Simulation summary

crystal	symmetry	system	lab value	method	remark	result
TaPtS3Se	P3m1, No. 156	-	-	rev-vdW-DF2	-	electronic density of states near the Fermi level (within about 0.4 eV) 0.296 states/eV per atom
CoNiPd2	Pmm2, No. 25	-	-	PBE	-	electronic density of states near the Fermi level (within about 0.4 eV) 1.299 states/eV per atom; spin polarization near the Fermi level -57.35 %; largest local spin magnetic moment μ_spin 1.894 μ_B
ordered WS1.75Se0.25	P3m1, No. 156	neutral tungsten monovacancy (site 1 of 4), 48-atom cell	-	LDA	doubtful	total magnetic moment per cell 0.142 μ_B; largest local spin magnetic moment μ_spin 0.022 μ_B
rhombohedral Sb	R-3m	-	a = 4.31, c = 11.25 Å (rhombohedral)	r²SCAN	-	cell length a 4.345 Å; c-axis lattice parameter 11.62 Å
HfCl4	P2/c, No. 13	-	volume = 27.35 Å³/atom (diffraction)	optB88-vdW	-	volume per atom 26 Å³ per atom
Li3LaPSb	P3m1	(11-20) surface, 8.9 Å film	-	HSE06	-	electron affinity χ 2.8 eV
beta-Ge3N4	-	(0001) surface, 7.7 Å film	-	PBE	-	electron affinity χ 5.2 eV
MgZnO2	P3m1	neutral Li interstitial, under +1.5% of biaxial strain in the (0001) plane, 36-atom cell, from the pure elements	-	r²SCAN	doubtful: it includes the strain energy of another functional's geometry	defect formation energy 1.1 eV